First-principles data

formula; space group; system; method; remark; average volume per atom [Å^3/atom]; experiment
BaAlBO3F2; P6_3/m, #176; -; DFT-r2SCAN; -; 12.1; volume 12.12 Å³/atom (diffraction)
YWN3; R3c, #161; -; vdW-DF3-opt1; -; 12.1; -
ordered MgNi5As1.5P0.5; C2, #5; (010) biaxial strain, ε = -1.5%; DFT-PBEsol; -; 12.6; -
MgGeIn2O5; P3m1, #156; -; DFT (LDA); -; 12.1; -
CoNiGe2; P2_1/m, #11; -; PET-OMat-S (machine-learned potential); -; 13.1; -
Nb2C3; Cmcm, #63; -; DFT-PBEsol; -; 9.9; -
Mg2AgAlTe4; I-42m, #121; (100) biaxial strain, ε = -1.5%; BEEF-vdW; -; 33.1; -
ZrNbP2; P-6m2, #187; pressurized to 5 GPa; DFT-r2SCAN; -; 16.8; -
Ru2CoSi; F-43m, #216; -; HSEsol; -; 12.7; -
AlB2 (aluminum diboride); P6/mmm, #191; uniaxially strained by +1% along [11-20]; optB86b-vdW; -; 8.6; -
Na4In4Po3Te; Cm, #8; -; DFT-PBEsol; -; 32.7; -
In3Ga4N4As3; R3m, #160; -; DFT-PBEsol; -; 17.7; -
Mn4FeIr3; I4/mmm, #139; -; SevenNet-0 (machine-learned potential); -; 13.2; -
Ag2SbGaTe4; Fmm2, #42; -; PET-MAD-S 1.6 (machine-learned potential); -; 32.8; -
ordered Pd4Se0.5S0.5; P-4, #81; uniaxially strained by -0.8% along [100]; SevenNet-l3i5 (machine-learned potential); -; 15.8; -
BeZnSnGeP4; Ama2; -; DFT-PBEsol; doubtful: it relaxed to a cell whose proportions differ from the given one's by over 8%; 19.7; -
GePb5C5Sn; Pmm2; -; SevenNet-l3i5 (machine-learned potential); -; 20.4; -
Sr3Mg4Y; P4/mmm, #123; -; DFT-HSE06; -; 34.7; -
ordered Ga0.6Al0.4P0.8As0.2; R3m, #160; -; GFN1-xTB (tight binding); -; 22.2; -
K2SiS3 (potassium metathiosilicate); C2/m, #12; -; DFT-r2SCAN; -; 27.3; -
Ti2NbMn3; P4/mmm, #123; uniaxially strained by -2.25% along [001]; DFT-PBEsol; -; 12.9; -
AlIr2Cu21; P2/m, #10; -; DFT-HSE06; -; 12.2; -
ordered Zn0.5Mg0.5Se; P1, #1; -; DFT-HSE06; -; 24.7; -
Xe; P63/mmc; -3.6% biaxial strain in the (0001) plane; r2SCAN+D3(BJ); -; 57.6; -
PbCd2SSe2; Cm, #8; -; DFT-HSE06; -; 30.9; -
KGeP; R3m, #160; -; DFT-r2SCAN; -; 25.2; -
PdAl2; Fm-3m, #225; pressurized to 16 GPa; DFT-HSE06; -; 15.4; -
NbAlF5; Immm, #71; -; DFT-r2SCAN; doubtful: a missing or small moment may come from starting with too little spin, or none; 13.0; -
Cs2SnBrI3; I4mm; -; DFT-r2SCAN; -; 51.9; -
YSc3InN5; Imm2, #44; -; DFT-PBEsol; -; 12.1; -
ordered Si0.5Ge0.5O2; I-4, #82; -; DFT-PBEsol; -; 15.4; -
ordered Hf0.5Zr1.5Co; Fd-3m, #227; -; DFT-PBE; -; 18.5; -